hexagonal tungsten chromium nitride (WCr$_{3}$N$_{4}$) (space group P-6m2) | MACE-MPA-0 (machine-learned potential) | VRH shear modulus G 132.6 GPa | Young's modulus E in the Hill approximation 343.6 GPa | stiffness matrix element C11 459.9 GPa | stiffness matrix element C12 190.6 GPa | stiffness matrix element C13 178.0 GPa | stiffness matrix element C33 505.4 GPa
monoclinic ordered In$_{0.6}$Al$_{0.4}$As$_{0.8}$Sb$_{0.2}$ (space group Cm) | PET-OMAD-S (machine-learned potential) | VRH shear modulus G 27.10 GPa | Young's modulus E in the Hill approximation 69.77 GPa | Poisson's ratio (Voigt–Reuss–Hill average) 0.287 | empirical Vickers hardness estimate 4.092 GPa | longitudinal wave velocity of the polycrystalline aggregate 4.259 km/s | transverse wave speed c$_{T}$ in a polycrystalline solid 2.327 km/s
zinc-blende gallium(III) antimonide, lattice fixed to that of GaBi | GGA-PBEsol | VRH shear modulus G 26.58 GPa | Young's modulus E in the Hill approximation 61.49 GPa | stiffness matrix element C11 56.89 GPa | stiffness matrix element C12 16.36 GPa | stiffness matrix element C44 31.87 GPa | Poisson's ratio (Voigt–Reuss–Hill average) 0.157 [measured: unstrained GaSb (F-43m): shear modulus 34.2 GPa (isotropic average of measured elastic constants), C11 88.34 GPa (single crystal, 300 K), C12 40.23 GPa (single crystal, 300 K); unstrained GaSb (cubic, F-43m): Young's modulus 76 GPa (298 K), C44 43.3 GPa (298 K); unstrained GaSb (sphalerite, F-43m): Poisson's ratio 0.3]
orthorhombic Fe-Co-Pd compound Fe$_{4}$Co$_{3}$Pd (space group Cmmm) | EAM (force field) | VRH shear modulus G 65.81 GPa | Young's modulus E in the Hill approximation 176.6 GPa | Poisson's ratio (Voigt–Reuss–Hill average) 0.341 | longitudinal wave velocity of the polycrystalline aggregate 5.529 km/s | transverse wave speed c$_{T}$ in a polycrystalline solid 2.713 km/s | Debye temperature derived from elastic moduli 398.9 K